Calculated properties

Ba2AlNbO6 in P4/mmm was studied in MACE-MPA-0 (machine-learned potential), where its mean atomic volume equals 13.4 Å^3/atom.
CuAu-type In0.5Ga0.5As was studied in revTPSS, where its mean atomic volume equals 25.6 Å^3/atom.
When Cu2HgSnSe4 (I-42m) is measured, the volume is 24.25 Å³/atom (diffraction). stannite Cu2HgSnSe4 in I-42m was studied in SevenNet-l3i5 (machine-learned potential), where its mean atomic volume equals 25.6 Å^3/atom.
MoGaAs in I4mm (+1.6% equibiaxial strain in (110)) was studied in DFT-PBEsol, where its mean atomic volume equals 15.3 Å^3/atom.
WMo2 in P-3m1 (+1.5% uniaxial strain along [0001]) was studied in EAM (force field), where its mean atomic volume equals 15.9 Å^3/atom.
Within SevenNet-0 (machine-learned potential), TiZrCN in R3m is found to have a mean atomic volume of 11.4 Å^3/atom.
Sn3N4 in I-43d was studied in r2SCAN+D3(BJ)+SOC, where its mean atomic volume equals 14.6 Å^3/atom.
Within SevenNet-l3i5 (machine-learned potential), HfTiW2Mo2 in Imm2 (-1% equibiaxial strain in (001)) is found to have a mean atomic volume of 17.8 Å^3/atom.
Within PBE+D3(BJ), VReS2Te2 in P-6m2 is found to have a mean atomic volume of 18.8 Å^3/atom.
HfSn3O8 in C2/m was studied in PET-OMat-S+D3(BJ) (machine-learned potential), where its mean atomic volume equals 12.5 Å^3/atom.
InCuO in Cmme was studied in MACE-MPA-0 (machine-learned potential), where its mean atomic volume equals 17.7 Å^3/atom.
ordered Ga0.5Al0.5N in P3m1 (+2.25% equibiaxial strain in (0001)) was studied in DFT-PBE, where its mean atomic volume equals 11.6 Å^3/atom.
Within DFT (LDA), MnSnH3 in Cmcm (remark: doubtful: it relaxed to a cell whose proportions differ from the given one's by over 8%) is found to have a mean atomic volume of 8.9 Å^3/atom.
Within DFT-r2SCAN, InGa2AuSb4 in Pmm2 is found to have a mean atomic volume of 30.3 Å^3/atom.
LiIr2Sn in Fm-3m was studied in DFT (LDA), where its mean atomic volume equals 14.4 Å^3/atom.
Within DFT-PBEsol, PtRhCo2 in R-3m is found to have a mean atomic volume of 12.7 Å^3/atom.